| Crystal | Symmetry | System | Functional | Result | experiment |
|---|---|---|---|---|---|
| Pb2ZnSn3S6 | C2/m | on the lattice of Pb2CdSn3S6 | HSE06 | calculated direct gap E_g,dir 1.002 eV; median photon energy of the optical transitions 3.264 eV | - |
| ZnTe | Pnma | - | B3PW91 | calculated direct gap E_g,dir 2.639 eV | ZnTe (F-43m): band gap = 2.26 eV (bulk) |
| KLaSn2O6 | P4/mmm | - | PBEsol | calculated direct gap E_g,dir 2.012 eV | - |
| C8H8OSe2 | P-1 | at 0.5 GPa | LDA | calculated direct gap E_g,dir 1.883 eV | - |
| MgZn2O3 | I-4m2 | - | r²SCAN | calculated direct gap E_g,dir 1.956 eV | MgZn2O3 (alloy, P63mc): band gap = 3.99 eV (film, optical transmission) |
| MgSc2ZrO6 | R3 | - | HSE06 | calculated direct gap E_g,dir 6.226 eV | - |
| Mo4S2Se5Te | P3m1 | - | rev-vdW-DF2 | calculated direct gap E_g,dir 0.410 eV | - |
| Ba3ZnAs2O | P4/mmm | - | HSE06 | calculated direct gap E_g,dir 1.120 eV; hole effective mass m_h* harmonically averaged over directions 0.331 m_e | - |
| cubic CsPbCl3 | Pm-3m | - | LDA | calculated direct gap E_g,dir 1.322 eV | - |
| C14H24Ge2 | C2/m | - | sX-LDA | calculated direct gap E_g,dir 5.257 eV | - |
| C9H5N | P-1 | at 4 GPa | HISS | calculated direct gap E_g,dir 4.078 eV | - |
| ReSTe | F-43m | - | HSEsol | calculated direct gap E_g,dir 1.123 eV | - |
| LuAgS2 | I41md | - | PBEsol | calculated direct gap E_g,dir 1.859 eV | - |
| TiSn3SSe7 | P3m1 | -1.5% biaxial strain in the (0001) plane | PBEsol0 | calculated direct gap E_g,dir 1.459 eV | - |
| C6Al2Cl10N2S4 | P-1 | at 4.5 GPa | HSE06+D3 | calculated direct gap E_g,dir 1.636 eV | - |
| RbLi2BrCl2 | Immm | - | N12-SX | calculated direct gap E_g,dir 6.167 eV | - |
| CoPS | P21/c | - | rMGGAC | calculated direct gap E_g,dir 1.322 eV | - |
| K3BiAs6Se12 | P-3 | - | r2SCAN+rVV10 | calculated direct gap E_g,dir 1.855 eV | - |
| NaBiCl6 | R-3m | - | r²SCAN | calculated direct gap E_g,dir 0.812 eV | - |
| wurtzite-stannite Cu2CdGeS4 | Pmn21 | - | HSE06 | calculated direct gap E_g,dir 1.788 eV | band gap = 2.0 eV (wurtz-stannite, 300 K, average or recommended value) |
| Ba2PbTiO6 | Fm-3m | +3% biaxial strain in the (001) plane | GW (G₀W₀@PBE) | calculated direct gap E_g,dir 2.191 eV | - |
| AlAsSe | P21/m | - | RS-DDH | calculated direct gap E_g,dir 1.931 eV | - |
| Ruddlesden-Popper K3Zn2F7 | - | - | DD-RSH-CAM | calculated direct gap E_g,dir 12.16 eV; median photon energy of the optical transitions 22.91 eV | - |
| MgHg4Zn3Te8 | P3m1 | - | revM06 | calculated direct gap E_g,dir 2.310 eV | - |